Computed values

- K2MgHfO4 (space group C2/m, monoclinic), +2% [001] uniaxial strain: DFT (PBEsol) lattice constant a 12.19 Å, lattice constant b 3.180 Å, lattice constant c 5.643 Å, density 5.296 g/cm³, mean distance to the nearest neighbour 2.244 Å, shortest distance from K to its first shell of neighbours 2.662 Å
- Pb2Sn2S3Se (space group R3m, rhombohedral): DFT (PBE) lattice constant a 4.228 Å, lattice constant c 41.57 Å, density 6.403 g/cm³, mean distance to the nearest neighbour 2.939 Å, shortest distance from Se to its first shell of neighbours 2.969 Å, longest distance from Se to its first shell of neighbours 3.145 Å
- anatase TiO2 (space group I4_1/amd, tetragonal), -1% equibiaxial strain in (110): DFT (PBEsol) lattice constant a 3.775 Å, lattice constant c 9.468 Å, density 3.932 g/cm³, mean distance to the nearest neighbour 1.928 Å, shortest distance from Ti to its first shell of neighbours 1.928 Å, longest distance from Ti to its first shell of neighbours 1.977 Å; vs expt.: unstrained TiO2 (anatase, I41/amd): a = 3.785, c = 9.513 Å (powder, diffraction database), density = 3.84 g/cm³ (theoretical density)
- AlInGa2Sb4 (space group P222): DFT (PBEsol) lattice constant a 3.106 Å, lattice constant b 7.833 Å, lattice constant c 7.874 Å, density 6.659 g/cm³, mean distance to the nearest neighbour 2.842 Å
- Dy2O2Te (space group I4/mmm), -0.75% biaxial strain in the (001) plane: DFT (PBE) lattice constant a 3.922 Å, lattice constant c 12.76 Å, density 8.202 g/cm³, mean distance to the nearest neighbour 2.494 Å, shortest distance from O to its first shell of neighbours 2.250 Å, longest distance from O to its first shell of neighbours 2.250 Å; vs expt.: unstrained Dy2O2Te (I4/mmm): a = 3.923, c = 12.403 Å (X-ray diffraction)
- alpha-Al2O3 (space group R-3c, rhombohedral): DFT (PBE) lattice constant a 4.809 Å, lattice constant c 13.12 Å, density 3.865 g/cm³, mean distance to the nearest neighbour 1.874 Å; vs expt.: a = 4.758, c = 12.991 Å (α), density = 4 g/cm³ (corundum, 298 K)
- NbSe2, two-dimensional crystal: DFT (PBEsol) lattice constant a 3.418 Å, mean distance to the nearest neighbour 2.587 Å, height between the outermost atoms 3.346 Å
- CdZnSn2Sb4 (space group I-4): DFT (PBE) lattice constant a 6.504 Å, lattice constant c 13.01 Å, density 5.444 g/cm³, mean distance to the nearest neighbour 2.755 Å, shortest distance from Cd to its first shell of neighbours 2.837 Å, longest distance from Cd to its first shell of neighbours 2.837 Å
- TeMoO6 (space group P4/mmm, tetragonal), at 2.5 GPa: DFT (r2SCAN) lattice constant a 3.758 Å, lattice constant c 7.510 Å, density 5.003 g/cm³, mean distance to the nearest neighbour 1.877 Å, mean distance from the Te site to its 6 nearest neighbours 1.877 Å
- Pt2GeSi (space group Pmma), -1% biaxial strain in the (001) plane: DFT (r2SCAN) lattice constant a 4.900 Å, lattice constant b 4.906 Å, lattice constant c 5.027 Å, density 13.49 g/cm³, mean distance to the nearest neighbour 2.479 Å, shortest distance from Ge to its first shell of neighbours 2.477 Å
- WMoO2S2 (space group P-6m2, hexagonal), at 2 GPa: PBE+D3(BJ) lattice constant a 2.960 Å, lattice constant c 10.97 Å, density 7.497 g/cm³, mean distance to the nearest neighbour 2.227 Å, shortest distance from S to its first shell of neighbours 2.372 Å, longest distance from S to its first shell of neighbours 2.372 Å
- Ga2NP (space group Cm, monoclinic): DFT (PBEsol) lattice constant a 12.91 Å, lattice constant b 3.518 Å, lattice constant c 6.080 Å, density 4.982 g/cm³, mean distance to the nearest neighbour 2.071 Å, β of the conventional cell 117.0 °
- Pt3Se4S2 (space group R3, rhombohedral): PBE+D3(BJ) lattice constant a 6.421 Å, lattice constant c 14.34 Å, density 9.394 g/cm³, mean distance to the nearest neighbour 2.464 Å, shortest distance from Pt to its first shell of neighbours 2.427 Å, longest distance from Pt to its first shell of neighbours 2.526 Å
- Sn3Ge4SeTe6 (space group Cm, monoclinic), -2% equibiaxial strain in (001): DFT (r2SCAN) lattice constant a 7.695 Å, lattice constant b 4.194 Å, lattice constant c 25.39 Å, density 6.112 g/cm³, mean distance to the nearest neighbour 2.842 Å, shortest distance from Se to its first shell of neighbours 2.663 Å
- Ta3MoO8 (space group Immm, orthorhombic), at 20 GPa: DFT (PBEsol) lattice constant a 5.563 Å, lattice constant b 6.822 Å, lattice constant c 6.839 Å, density 9.811 g/cm³, mean distance to the nearest neighbour 1.955 Å, mean distance from the Mo site to its 6 nearest neighbours 1.999 Å
- Hf3S4Se2, two-dimensional crystal: DFT (r2SCAN) lattice constant a 3.682 Å, lattice constant b 19.11 Å, mean distance to the nearest neighbour 2.564 Å, height between the outermost atoms 3.025 Å, shortest distance from S to its first shell of neighbours 2.534 Å, longest distance from S to its first shell of neighbours 2.553 Å